Calculated properties

With SevenNet-0 (machine-learned potential), we obtain for rhombohedral CHfSZr [R3m] a lowest optical phonon at the zone centre (negative if imaginary) of 121.2 cm⁻¹.
Calculations on monoclinic Be<sub>2</sub>Cd<sub>3</sub>S<sub>4</sub>Se [Cm] with r2SCAN yield a lowest optical phonon at the zone centre (negative if imaginary) of 41.80 cm⁻¹, a mean electronic relative permittivity of 5.530 and a long-wavelength refractive index (mean over directions) of 2.352.
With PBEsol, we obtain for open-framework Si (Si24) [Cmcm] (-1% biaxial strain in the (010) plane) a lowest optical phonon at the zone centre (negative if imaginary) of 51.19 cm⁻¹.
With SevenNet-l3i5 (machine-learned potential), we obtain for tetragonal BiCsF<sub>4</sub> [P4/mmm] a lowest optical phonon at the zone centre (negative if imaginary) of -68.60 cm⁻¹.
With PET-OMat-S (machine-learned potential), we obtain for tetragonal Cu<sub>4</sub>Ni [I4/m] (fixed PdCu<sub>4</sub> cell) a lowest optical phonon at the zone centre (negative if imaginary) of 134.4 cm⁻¹.
With PBEsol, we obtain for rhombohedral C<sub>2</sub>WZr<sub>2</sub> [R3m] a lowest optical phonon at the zone centre (negative if imaginary) of 100.8 cm⁻¹.
With PBEsol, we obtain for LuAlTa2O8 [Cmmm] a lowest optical phonon at the zone centre (negative if imaginary) of 11.34 cm⁻¹, a mean electronic relative permittivity of 4.854 and a long-wavelength refractive index (mean over directions) of 2.203.
With SOGGA, we obtain for In2SnS [I-42d] a lowest optical phonon at the zone centre (negative if imaginary) of 34.05 cm⁻¹.
With r2SCAN+D3(BJ), we obtain for TiMoReS6 [Cm] (at 4.5 GPa) a lowest optical phonon at the zone centre (negative if imaginary) of 122.9 cm⁻¹.
Calculations on Mg2GeO4 [Fd-3m] (+3% uniaxial strain along [001]) with HISS yield a lowest optical phonon at the zone centre (negative if imaginary) of 204.2 cm⁻¹.
Calculations on Hf2PbC [P63/mmc] (+1.5% biaxial strain in the (0001) plane) with PBEsol yield a lowest optical phonon at the zone centre (negative if imaginary) of 45.74 cm⁻¹.
Calculations on orthorhombic AlAu<sub>2</sub> [Cmmm] with r2SCAN yield a lowest optical phonon at the zone centre (negative if imaginary) of -47.10 cm⁻¹.
Calculations on monoclinic AlAs<sub>3</sub>Ga<sub>3</sub>N [Pm] (+1% equibiaxial strain in (001), other strain components zero) with GFN1-xTB (tight binding) yield a lowest optical phonon at the zone centre (negative if imaginary) of 43.90 cm⁻¹.
Calculations on tetragonal AgGa<sub>4</sub>LaMg [P4/mmm] with r2SCAN (remark: doubtful) yield a lowest optical phonon at the zone centre (negative if imaginary) of 51.74 cm⁻¹.
Experiment gives S2W (P63/mmc) at ambient pressure a thermal conductivity of 53 W/(m K) (bilayer), a thermal conductivity of 124 W/(m K) (in the basal plane, 295 K) and a thermal conductivity of 2.9 W/(m K) (along c, 295 K, frequency-domain thermoreflectance). Calculations on tungstenite (S<sub>2</sub>W) [P6<sub>3</sub>/mmc] (at p = 6 GPa) with r2SCAN+D3(BJ) yield a lowest optical phonon at the zone centre (negative if imaginary) of 40.60 cm⁻¹, a mean lattice thermal conductivity at 300 K of 144.7 W/(m K), a lattice thermal conductivity across the c axis at 300 K of 209.4 W/(m K), a lattice thermal conductivity along the c axis at 300 K of 15.28 W/(m K) and a mean lattice thermal conductivity at 300 K with a single isotope of each element of 210.2 W/(m K).
Calculations on rhombohedral CGe<sub>4</sub> [R3m] (biaxial ε<sub>∥</sub> = +3%, (0001) plane) with PET-OMat-S (machine-learned potential) yield a lowest optical phonon at the zone centre (negative if imaginary) of 49.23 cm⁻¹.
With PET-OMat-S (machine-learned potential), we obtain for HfZr5Al3N3 [Cm] (on the lattice of HfZr5Ga3N3) a lowest optical phonon at the zone centre (negative if imaginary) of 69.71 cm⁻¹.
With rVV10, we obtain for InGaSeTe [P3m1] (-1% biaxial strain in the (0001) plane) a lowest optical phonon at the zone centre (negative if imaginary) of 15.80 cm⁻¹.
Calculations on tetragonal CdNiSi<sub>2</sub>Y [I-4m2] (fixed YNiZnSi<sub>2</sub> cell) with PBEsol yield a lowest optical phonon at the zone centre (negative if imaginary) of 123.2 cm⁻¹.
With PBEsol, we obtain for cubic PdZn<sub>7</sub> [Fm-3m] a lowest optical phonon at the zone centre (negative if imaginary) of 98.56 cm⁻¹, an electron-phonon coupling constant λ of 0.310 and an electrons' mean free path at 300 K of 18.47 nm.
With HSE06+D3(BJ), we obtain for SO3 [P21/c] (+3% shear strain between [001] and [010]) a lowest optical phonon at the zone centre (negative if imaginary) of 40.37 cm⁻¹.
Calculations on rhombohedral FH<sub>4</sub>Li<sub>5</sub> [R-3m] with PBEsol yield a lowest optical phonon at the zone centre (negative if imaginary) of 140.5 cm⁻¹.
Calculations on rhombohedral Au<sub>3</sub>H<sub>3</sub>La<sub>3</sub>P<sub>2</sub>Sb [R3] with PET-OMAD-S (machine-learned potential) yield a lowest optical phonon at the zone centre (negative if imaginary) of 56.54 cm⁻¹.
With r2SCAN, we obtain for tetragonal Al<sub>2</sub>GaMn [I4/mmm] a lowest optical phonon at the zone centre (negative if imaginary) of 171.5 cm⁻¹.